A15 Nb3Sb was studied in r²SCAN, where its calculated density equals 9.046 g cm⁻³, its average nearest-neighbor distance ⟨d_NN⟩ equals 2.717 Å, its cell length a equals 5.278 Å and its mean nearest-neighbour (NN) distance of antimony for a coordination number of 12 equals 2.950 Å. As measured, Nb3Sb (Pm-3n) has a density of 9.126 g/cm³ (β-W) and a = 5.26 Å (A15). Within PBEsol+D3(BJ), a two-dimensional crystal of SrH2S2 (bilayer, 180° twist, H on top of H) is found to have a VBM depth below vacuum of 5.24 eV. MgSiN2 (Cm) was studied in GGA-PBEsol (remark: doubtful), where its electron effective mass m* equals 0.49 mₑ. WC-type ZrTe was studied in DFT-LDA, where its V/N equals 23.3 A^3/atom. Experiment gives it a volume of 23.68 Å³/atom (diffraction). antifluorite Mg2C was studied in GW (G0W0@HSE06), where its calculated band gap equals 1.44 eV. Within GGA-PBEsol, SrIrRhB2 (F222) (1 + 1 superlattice) is found to have an E_f of -0.58 eV/atom. Within LAK, L12 Pt3Ti (remark: doubtful: the average over energy may be far from the value at the Fermi level itself, and can even change the other way) is found to have a density of states N(E) averaged over approximately E_F ± 0.4 eV of 0.656 states/eV per atom. Within HSE, InB2 (P6/mmm) is found to have a bulk modulus B of 137 GPa.